Calculated properties

Compound; Symmetry; Case; lab value; Theory; Remark; Result
Co3FeSi2; No. 12; P = 5 GPa; -; PBEsol; -; "DOS within ~0.2 eV of E_F 0.839 states/eV per atom; DOS spin polarization near E_F -38.40 %; highest spin magnetic moment among all atomic sites 2.310 μB"
CuNi3S4; No. 215; -; -; PBEsol; -; K_0 54 GPa
MgRu2Ta; No. 225; -; -; PBEsol; -; "a 6.194 Å; crystallographic density D_x 11.39 g/cm3; avg. NN distance r_NN 2.682 Å"
SSiU; No. 129; ε_biax = +1.6% in the (001) plane; -; TM; -; "DOS within ~0.2 eV of E_F 1.230 states/eV per atom; DOS spin polarization near E_F 70.84 %; highest spin magnetic moment among all atomic sites 1.743 μB; strain energy 9.077 meV atom⁻¹; mean in-plane stress σ_∥ (positive = tensile) 4.744 GPa"
ruthenium dioxide (RuO2); No. 136; +4.5% shear, axes [100] and [001]; -; PBEsol; -; "R at 589 nm 39.36 %; real refractive index (589 nm) 0.729; extinction coefficient κ (λ = 589 nm) 1.349; real refractive index (193 nm) 2.247; extinction coefficient κ (λ = 193 nm) 1.273"
Sc6SeTe8; No. 156; ε_biax = +1% in the (0001) plane; -; r2SCAN+rVV10; -; theoretical E_gap 0.83 eV
HfSc3Zn4; No. 123; -; -; HSE06; -; theoretical E_gap 0.00 eV
Fe6In2SnSb; P-6m2; no spin; -; optB88-vdW; -; DOS within ~0.4 eV of E_F 2.095 states/eV per atom
Zn2GeVAs4; I-42m; -; -; mBEEF; not the ground state; magnetic moment per atom 0.13 μB per atom
Ca3NP2Y; No. 71; -; -; optPBE-vdW; -; ΔH_f -1.36 eV/atom
tungsten diselenide (WSe2); No. 187; +5.4% shear, axes [11-20] and [1-100]; WSe2 (1H monolayer, P63/mmc): hole mass = 0.4 m_e (monolayer, doped, scanning SET compressibility); r2SCAN; -; hole eff. mass (directional harmonic avg.) 0.932 m_0
AsS2; No. 194; -; -; HSE06+D3(BJ); doubtful: it includes the strain energy of another functional's geometry; ΔE relative to P21 522.9 meV atom⁻¹
VNi5Cu2; I4/mmm; -; -; HSE06; -; DOS within ~0.2 eV of E_F 0.304 states/eV per atom
S7Sn4Te; No. 156; -; -; MACE-MPA-0+D3(BJ) (machine-learned potential); -; lowest ω_opt(Γ) (< 0 if imaginary) 67.17 cm-1
indium monosulfide (InS); No. 194; -; -; LDA; -; hole eff. mass (directional harmonic avg.) 0.214 m_0
O8Si3Sn; No. 10; -; -; HSE06@PBE; -; theoretical E_g (direct) 5.096 eV
Ge2LaNi2Ti; No. 164; -; -; PBEsol; -; average volume per atom 16.9 Å3/atom
Co3RhTi4; No. 123; -; -; MACE-MPA-0 (machine-learned potential); -; "elastic constant C44 49.14 GPa; isotropic Poisson ratio (VRH) 0.409; longitudinal sound speed in the polycrystalline material 5.385 km/s; polycrystalline shear wave velocity 2.109 km/s; Θ_D (elastic) 297.5 K"
Cs3F4Tl; No. 160; -; -; PBE0; -; theoretical E_gap 5.94 eV
AgH4C2N3Te2; No. 14; -; -; GW (G₀W₀@PBEsol); -; theoretical E_gap 3.47 eV
Hf4O; No. 221; -; -; MACE-MPA-0 (machine-learned potential); -; K_0 142 GPa
CoNbRh2; No. 40; -; -; PET-OMat-S (machine-learned potential); -; lowest ω_opt(Γ) (< 0 if imaginary) 102.5 cm-1
C2InOTi4; No. 187; -; -; MACE-MPA-0 (machine-learned potential); -; average volume per atom 12.6 Å3/atom
VIrCoNi; Pmmm; -; -; mBEEF; doubtful: it includes the strain energy of another functional's geometry; ΔH_f -0.37 eV/atom
La4O8Pd; No. 65; -; -; PBEsol; without LO-TO splitting; top zone-centre optical mode 664 cm-1
AlH6Lu; No. 166; in the NdAlH6 lattice; -; PBEsol; -; "avg. NN distance r_NN 1.816 Å; average nearest-neighbor distance at the 12-coordinate Lu site 2.303 Å"
zirconium pentatelluride (ZrTe5); No. 63; ε_biax = -2% in the (001) plane; -; MACE-MPA-0+D3(BJ) (machine-learned potential); -; average volume per atom 31.6 Å3/atom
Al2Ga2N3P; No. 160; -; -; r2SCAN; -; average volume per atom 12.8 Å3/atom
SeSn3Te2; No. 164; ordering with P3m1 symmetry, 17% of pairs unlike; -; SOGGA; -; ΔH_f -0.35 eV/atom
C14H10N2; No. 14; P = 1 GPa; -; r2SCAN+D3(BJ); -; "distance from carbon to the furthest atom in its first coordination sphere 1.434 Å; volume change -5.829 %"
Ge2PdRuSi2; No. 166; -; -; PBEsol; -; average volume per atom 16.3 Å3/atom
BaO6RuSb; No. 149; -; -; SevenNet-0 (machine-learned potential); -; "elastic constant C44 29.51 GPa; isotropic Poisson ratio (VRH) 0.339; longitudinal sound speed in the polycrystalline material 4.838 km/s; polycrystalline shear wave velocity 2.390 km/s; Θ_D (elastic) 317.1 K"